First-principles data

According to PBE, an atomically thin sheet of CrPSe₄ (biaxially strained in plane by +6%) has a largest local spin magnetic moment μ_spin of 2.757 Bohr magnetons.
According to PBE+D3, As₂Ga₆PSb₃ [P31m] has a density of states within about 0.4 eV of the Fermi energy of 0.062 states/eV per atom.
According to LDA, Pt8Ge3Si5 [Pm] (+3% shear strain between [010] and [100]) has a density of states within about 0.4 eV of the Fermi energy of 0.254 states/eV per atom, a strain energy Es of 2.539 meV/atom and a shear component of the stress tensor of 1.821 GPa.
At the PBE level, CrDy₃Mg₂S₈ [R3̄m] shows a cell parameter a of 7.775 Å and a cell parameter along the c axis of 18.74 Å.
At the MACE-MPA-0 (machine-learned potential) level, an atomically thin sheet of AsSbSeTe₂ (remark: without LO-TO splitting) shows a highest optical phonon frequency at Γ of 199 cm-1.
At the r2SCAN level, O₅VW [Pmm2] ((001) biaxial strain, ε = +4.5%) shows a density of states within about 0.4 eV of the Fermi energy of 0.218 states/eV per atom, a near-EF spin polarization of 55.06 % and a largest local spin magnetic moment μ_spin of 0.804 Bohr magnetons.
According to revPBE, LiBiO₃ (lithium bismuthate) [R3̄c] has a modulus of rigidity (Hill average) of 49.55 GPa, an isotropic Young's modulus in the Voigt–Reuss–Hill (VRH) scheme of 124.7 GPa, a C11 of 158.3 GPa, a C12 of 58.30 GPa and a C13 of 55.84 GPa.
At the PBEsol level, Pd4FePt3 [I4/mmm] (remark: doubtful) shows a density of states at the Fermi level of 1.280 states/eV per atom and a near-EF spin polarization of -18.92 %.
At the r2SCAN+rVV10 level, ε-iron monosilicide shows a theoretical direct band gap of 0.331 eV. Experimentally, FeSi (P213) has a smallest direct gap of 0.08 eV (single crystal, 4.2 K, infrared reflectivity and THz spectroscopy).
At the PBE+D3(BJ) level, Re2S3Se [Cm] shows a V/N of 17.8 A^3/atom.
According to PBEsol, NiAs-type nickel bismuthide ((112̄0) biaxial strain, ε = +0.8%) has a cell parameter a of 4.121 Å, a cell parameter along the c axis of 5.210 Å, a crystal density of 11.70 g cm⁻³, an avg. NN distance rNN of 2.653 Å, a shortest Ni–X distance (X in the first shell) of 2.605 Å and a maximum first-shell Ni–neighbour separation r_max of 2.712 Å. Measurements on unstrained NiBi (NiAs type (B8), P63/mmc) find a = 4.08, c = 5.36 Å.
According to PBEsol, NbO₁₀TaV₂ [P4] has a theoretical direct band gap of 1.755 eV.
According to LDA, C₂GePb₃ [P3m1] (at p = 1 GPa) has a V/N of 20.3 A^3/atom.
At the PBEsol level, Cu₂O₈SSe [Amm2] ((001) biaxial strain, ε = -3%) shows a V/N of 11.1 A^3/atom.
According to r2SCAN, In6GaSb7 [R3m] (+1.6% biaxial strain in the (0001) plane, other dimensions held) (remark: doubtful) has a density of states within about 0.4 eV of the Fermi energy of 0.040 states/eV per atom.
At the PBE level, MgHgSeTe [Pmm2] shows a formation energy from the elements of -0.60 eV/atom.
At the PBE level, Ti2CuNiAl8 [P4/mmm] shows a magnetization M of 0.07 μB per atom.
According to PBEsol, dhcp palladium [P6₃/mmc] has a B0 of 204 GPa. Experimentally, Pd (fcc, Fm-3m) has a bulk modulus of 193 GPa (298 K, from elastic constants).
At the LDA level, Co₅IrW₂ [Amm2] (remark: doubtful) shows a formation energy from the elements of -0.22 eV/atom.
At the PBE+D3(BJ) level, Hf₃S₅Se [P3m1] (remark: without LO-TO splitting) shows a highest optical phonon frequency at Γ of 327 cm-1.
According to PBE, GeC7 [P-43m] has a V/N of 7.3 A^3/atom.
According to LDA, O₅Pb₂Sb₂ [P3̄m1] (remark: doubtful: it includes the strain energy of another functional's geometry) has a formation energy from the elements of -1.09 eV/atom.
According to GFN1-xTB (tight binding), an atomically thin sheet of TiSe₂ (titanium(IV) selenide) (remark: without LO-TO splitting) has a highest optical phonon frequency at Γ of 243 cm-1.
At the MACE-MPA-0+D3(BJ) (machine-learned potential) level, ZrSiO4 [P4/nbm] shows a formation energy from the elements of -3.22 eV/atom. In the lab, ZrSiO4 (zircon, I41/amd) shows a formation enthalpy of -2033.4 kJ/mol.
According to PBE, hexagonal FeGe [P6/mmm] (spins alternating (0001) planes) has a cell parameter a of 4.972 Å, a cell parameter along the c axis of 4.060 Å, a crystal density of 7.363 g cm⁻³ and an avg. NN distance rNN of 2.486 Å. In the lab, FeGe (B35 (CoSn-type) kagome, above CDW transition, P6/mmm) shows a = 4.983, c = 4.049 Å (single crystal, 150 K, synchrotron single-crystal XRD).
At the PBE+D3(BJ) level, MgCd3Te4 [Cm] (+2.4% biaxial strain in the (010) plane) shows a theoretical direct band gap of 0.915 eV.
At the r2SCAN level, ordered In₀.₂Al₀.₈Sb [Cm] (remark: doubtful) shows an average electron effective mass of 0.23 m₀.
At the r2SCAN level, Cd₃Ta [Pm3̄m] ((001) biaxial strain, ε = -1%) shows a V/N of 19.2 A^3/atom.
According to RPBE, Ni₃PbS₂Sn [R3̄m] ((0001) biaxial strain, ε = +2.4%) has a theoretical band gap Eg of 0.00 eV.
At the PET-MAD-S 1.6 (machine-learned potential) level, ordered Ga₀.₅Al₁.₅O₃ [R3] shows a V/N of 8.8 A^3/atom.
At the PET-OMAD-S+D3(BJ) (machine-learned potential) level, Hg₄SSeTe₂ [P1] shows a V/N of 28.4 A^3/atom.
At the CHGNet 0.3.0 (machine-learned potential) level, HfMn₂O₉Sr₃ [P4/mmm] (remark: not the ground state) shows a V/N of 12.7 A^3/atom.